compound; space group; system; observed; theory; atomic volume [Å^3/atom]
Fr4ZnAs2; R-3m, #166; -; -; HISS+SOC; 47.6
Cd4Mg2Se5Te; P3m1, #156; at 0.5 GPa; -; r2SCAN+rVV10; 28.4
W2MoS6; Cm; +2.4% biaxial strain in the (001) plane; -; PET-OMat-S+D3(BJ) (machine-learned potential); 18.3
Ag2CdVTe4; I-42m; -1% uniaxial strain along [001]; -; SevenNet-0 (machine-learned potential); 32.7
Mn5SbTe2; I4/mmm, #139; -; -; rVV10; 18.9
CaNi2Si; Pmmn, #59; -; CaNi2Si (P63/mmc): volume 17.16 Å³/atom (diffraction); DFT-HSE06; 16.8
InAl2P3; I-4m2; at 2 GPa; -; DFT-r2SCAN; 21.6
Zr6Mn2FeRh3; Cmmm, #65; -; -; DFT-HSE06; 16.7
Pd8TeS; P-4, #81; -2.4% biaxial strain in the (001) plane; -; CHGNet 0.3.0 (machine-learned potential); 16.3
NbV2CN2; Amm2, #38; -; -; DFT-r2SCAN; 9.5
HgZn3S2Se2; Pmm2, #25; -; -; DFT-r2SCAN; 22.6
Y2PtSi; Amm2; -; -; mBEEF; 22.3
Au5In; P-62m; -; -; DFT-PBEsol; 17.6
GeSi5C6; Pmm2, #25; -; -; DFT (LDA); 10.5
YCoSi; P4/nmm, #129; -; -; DFT-r2SCAN; 17.3
ScAgCuSn; F-43m, #216; -; -; DFT-PBEsol; 17.4